AgInTe2 (I-42d) by DSH -> computed largest eigenvalue gap in the neighborhood of the Fermi level 1.238 eV, computed electronic gap between occupied and empty levels 1.238 eV; vs measured: band gap = 0.96 eV
hexagonal Nb6CuP2 (P-62m) by PBEsol -> E_f -0.48 eV/atom
cubic ZrAg2In (Fm-3m), (110) face, 7.1 Å thin film by r²SCAN+SOC -> workfunction 4.41 eV
monoclinic Cs2TlAs (P2_1/m), Hg substituting for Tl (HgTl), Hg doping level: 25% by SCAN (remark: doubtful: the moment doesn't fit the electron count, so bands are partly filled on this k-mesh) -> total spin moment per cell 0.574 μ_B, maximum local spin moment 0.048 μ_B
TaNb7AsP7 (P2), neutral Nb vacancy (site 5 of 5), 32-atom cell by r²SCAN+SOC -> DOS within ~0.4 eV of E_F 0.387 states/eV per atom
tetragonal AgCu2PS4 (I-42m), Mn substituting for Cu (MnCu), site fraction 1/8 by HSE06 (remark: doubtful: it includes the strain energy of another functional's geometry) -> substitution energy 0.36 eV
monoclinic Pb6STe4Se (Cm) by HSE06 -> E_f -0.49 eV/atom
Ag3LaGa2O6 (C2/m) by SevenNet-0 (machine-learned potential) -> Debye temperature from elastic constants 307.9 K
TaRh (Pmma) by HSE06 -> DOS within ~0.4 eV of E_F 0.651 states/eV per atom
tetragonal ZrNb2Mo (P4/mmm) by PBEsol (remark: without LO-TO splitting) -> highest optical phonon frequency at Γ 237 1/cm
monoclinic NbCuTe2 (P2_1/m), (001) face, 6.9 Å thin film by r2SCAN -> DOS within ~0.2 eV of E_F 0.242 states/eV per atom
Cs2K2HgSb2 (R-3m), (11-20) surface, 9.1 Å film by HSE06 -> electron affinity χ 2.13 eV